Simulation summary

Calculations on a (110) film of LiCl (about 12 Å thick, with Na for the outermost Li) with DFT (LDA) yield an electron affinity χ of 2.13 eV.
With SevenNet-0 (machine-learned potential), we obtain for Ag8In (space group I4/mmm) a polycrystalline shear modulus in the Voigt-Reuss-Hill approximation of 13.98 GPa, a Hill Young's modulus EH of 39.81 GPa, an elastic stiffness c11 of 108.7 GPa, an elastic stiffness c12 of 73.19 GPa, an elastic stiffness c13 of 79.92 GPa and an elastic stiffness c33 of 100.1 GPa.
With DFT-PBEsol, we obtain for Ge2MnVZr2 (space group P-4m2, No. 115) (remark: doubtful) a DOS within ~0.4 eV of EF of 0.653 states/eV per atom, a spin polarization around the Fermi energy of 11.19 % and a largest on-site spin moment of 1.938 μB.
Calculations on the neutral vanadium vacancy (Vac_V) (10-fold site) in ordered Zr0.5Ti0.5VSi4 (space group P1, No. 1) (36 atoms/cell) with DFT-PBEsol yield a DOS within ~0.4 eV of EF of 0.416 states/eV per atom.
With DFT (r2SCAN), we obtain for C16N8H48Br3Cl (space group P1) (remark: doubtful) a hole eff. mass (directional harmonic avg.) of 5.404 m0.
Calculations on CoCuLuP2 (space group I-4m2, No. 119) with MACE-MPA-0 (machine-learned potential) (remark: without LO-TO splitting) yield a highest-frequency Γ mode without LO–TO splitting of 359 cm-1.
Calculations on AgTi3(100) surface (space group P4/nmm, No. 129) (5.7 Å slab) with HSE03 (remark: doubtful: the cells may differ in a second way, such as a distortion that only some of them made, so their differences needn't come from the stated change) yield a DOS within ~0.2 eV of EF of 0.810 states/eV per atom.
With hybrid DFT (HSE06), we obtain for a neutral Si-on-Ge antisite in GeSiN2O (space group Pmm2) (40-atom cell) a calculated maximum gap around the Fermi energy of 5.340 eV and a calculated HOMO-LUMO gap of 5.340 eV.
Calculations on tetragonal strontium titanate (space group I4/mcm, No. 140) with HSEsol yield a calculated maximum gap around the Fermi energy of 3.286 eV and a calculated HOMO-LUMO gap of 3.286 eV. In experiments on SrTiO3 (I4/mcm), the band gap is 3.25 eV (perovskite, single crystal, 8 K, time-gated photoluminescence).
With B3PW91, we obtain for ordered BaScCuTe1.5Se1.5 (space group Cm, No. 8) a calculated electronic band gap of 1.35 eV.
With SOGGA, we obtain for CeGe2Ir2 (space group P4/nmm, No. 129) (remark: doubtful: it includes the strain energy of another functional's geometry) a formation energy from the elements of -0.77 eV atom⁻¹.
Calculations on a zinc-for-copper substitution (Zn_Cu) in AlCoCuTi (space group F-43m, No. 216) (1 in every 8 substituted) with DFT-PBEsol yield a ΔE_sub of 0.10 eV.